Calculated properties

When bulk PbSbO2I (alloy, I4/mmm) is measured, the band gap is 2.48 eV (UV/Vis diffuse reflectance). HISS gives the PbSbO₂I(100) surface in Cmcm, no. 63 (5.7 Å film) a calculated bandgap of 2.70 eV.
r2SCAN+rVV10 gives a neutral Pt vacancy (site 1 of 2) in Ta2TiPt2Se10 in P1 (30-atom cell, from the pure elements) (remark: doubtful: it includes the strain energy of another functional's geometry) a formation energy E_f of 2.45 eV.
r²SCAN predicts that N_O (3-fold site) in Zn₂HfO₄ in C2/m, no. 12 (1 in 20) has a total spin magnetic moment of the cell of 1 Bohr magnetons and a maximum local spin moment of 0.633 Bohr magnetons.
HSE predicts that the (010) surface of InAl4As3Sb2 in Imm2 (8.4 Å film) has a conduction band minimum below the vacuum level of 3.93 eV.